Simulation summary

Formula	Space group	Case	Theory	Remark	Result	experiment
ordered Ga0.5Al0.5Sb	#156	Si substituting for Ga (Si(Ga)) (site 1 of 3), 16.7% Si	GGA-PBE	-	calculated gap between filled and empty levels 0.000 eV	-
ordered Ga0.5Al0.5N	-	(11-20)-oriented film, about 8 Å thick, with Y for the outermost Al	PW91	-	electron affinity 2.00 eV	-
Si3CGe2	I-4m2	Al substituting for Si (next to 4 Ge), 16.7% Al	GFN1-xTB (tight binding)	-	density of states within about 0.4 eV of the Fermi level 0.247 states/eV per atom	-
RbSr3AsSe2	#123	Sn substituting for As (Sn(As)), 1 in 4	PBE+D3(BJ)	-	density of states within about 0.4 eV of the Fermi level 0.329 states/eV per atom	-
WGeSi	#107	Ga substituting for Ge (Ga(Ge)), 1 in 9	GGA-PBE	-	density of states within about 0.4 eV of the Fermi level 0.225 states/eV per atom	-
GeSi2N4	#6	C substituting for N (C(N)) (site 4 of 8), 1 in 16	PBE+D3(BJ)	doubtful: it includes the strain energy of another functional's geometry	substitution energy 3.60 eV	-
ordered CuHf1.5Zr0.5	#8	-	GGA-PBEsol	-	density of states within about 0.4 eV of the Fermi level 0.947 states/eV per atom; energy of mixing from CuZr2 and CuHf2 in the C2/m structure 4.175 meV/atom	-
cadmium metaarsenate (CdAs2O6)	#162	(11-20) facet, 4.9 Å film	GGA-PBE	-	ionization potential 7.44 eV	-
TiGeSi(0 0 1) surface	#15	8.6 Å film	DFT-LDA	-	work function 4.09 eV	-
bcc iron(1 1 0) surface	-	7.9 Å film	GGA-PBEsol	-	net magnetic moment 2.31 μB per atom	-
Pt	Fm-3m	Ni substituting for Pt, 3.7% Ni	r²SCAN	-	density of states within about 0.4 eV of the Fermi level 1.523 states/eV per atom	-
ordered Hf0.25Ti0.75Si	#6	neutral Si vacancy (V(Si)) (site 3 of 4), 32-atom cell, from the pure elements	GGA-PBEsol	-	formation energy 3.07 eV	-
Ta3Al3C5	Cm	-	RPBE	-	formation energy -0.15 eV per atom	-
NaSnP	#36	under +1% of biaxial strain in the (10-10) plane (on the ordered crystal's own axes)	GGA-PBEsol	-	calculated widest gap near the Fermi level 0.467 eV; calculated gap between filled and empty levels 0.467 eV	unstrained NaSnP (P63mc): optical gap 0.95 eV (from a Tauc plot for an indirect gap, at an unstated temperature, by diffuse reflectance)
ordered Cd0.5Zn0.5S	#115	Ga substituting for Cd (Ga(Cd)), 1 in 8	r²SCAN	-	substitution energy 1.31 eV	-
ordered Ga0.5Al0.5P(11-20) surface	#160	5.8 Å film	GGA-PBEsol	-	ionization potential 5.58 eV	-